| compound | symmetry | system | experiment | theory | remark | volume [Å³ per atom] |
|---|---|---|---|---|---|---|
| Ti3MoSi2 | Fmm2 | +2% strain applied along the [010] axis | - | DFT (LDA) | - | 14.5 |
| PbSnSSe | R3m | +2.4% biaxial strain in the (0001) plane | - | DFT (LDA) | - | 25.6 |
| WVC2 | Pmm2 | - | - | MACE-MPA-0 (machine-learned potential) | - | 9.8 |
| V2In | I4/mmm | -1.5% strain applied along the [001] axis | - | r2SCAN+rVV10 | - | 15.6 |
| Ba2CuO3 | Immm | - | - | hybrid DFT (HSE06) | - | 17.0 |
| CsRb3Br8 | Cm | - | - | DFT (r2SCAN) | - | 42.8 |
| CaCdBr2 | R-3m | - | - | DFT (r2SCAN) | doubtful: two programs disagree under PBEsol | 37.8 |
| AlIn3Ga2As2P4 | C2 | - | - | hybrid DFT (HSE06) | - | 23.8 |
| Li2PbGeS3Se | Cm | (010) in-plane biaxial strain of -2% | - | DFT (r2SCAN) | - | 21.3 |
| Co2ZrGe2 | I4/mmm | (110) in-plane biaxial strain of -1.6% | - | DFT (LDA) | - | 13.5 |
| Ta2W3Ru2 | R-3m | - | - | DFT (LDA) | - | 15.2 |
| AlB | R3m | - | - | HISS | - | 11.0 |
| SrHfO3 | Cmcm | - | - | MACE-MPA-0 (machine-learned potential) | - | 13.7 |
| MoPt2 | Fd-3m | - | MoPt2 (Immm): volume = 14.77 Å³/atom (diffraction) | DFT-PBEsol | - | 15.7 |
| MgRuCuSi | F-43m | - | - | DFT (r2SCAN) | - | 13.1 |
| CrIr3 | Pm-3m | +2% strain applied along the [111] axis | - | DFT (r2SCAN) | - | 14.0 |
| Nb4Se3S | P-6m2 | under 10 GPa | - | HSE12s+SOC | - | 16.1 |
| KGaGeSeS3 | P1 | - | - | DFT (r2SCAN) | - | 27.7 |
| L12 TiIr3 | - | - | volume = 14.21 Å³/atom (diffraction) | SCAN | - | 13.7 |
| Sr2BaBN3 | P4/mmm | - | - | MACE-MPA-0 (machine-learned potential) | - | 19.2 |
| Li2H4O2BrI | Pmm2 | +1% strain applied along the [001] axis | - | r2SCAN+D3(BJ) | - | 13.9 |
| AlB2-type TaB2 | P6/mmm | (10-10) in-plane biaxial strain of -1.2% | unstrained TaB2 (P6/mmm): volume = 8.98 Å³/atom (diffraction) | SCAN | - | 8.9 |
| Zr2Sn2PtS10 | P-3m1 | under 0.5 GPa | - | r2SCAN+D3(BJ) | - | 21.6 |
| Sr2ZnBi2 | Cmc21 | - | - | r2SCAN0 | - | 33.8 |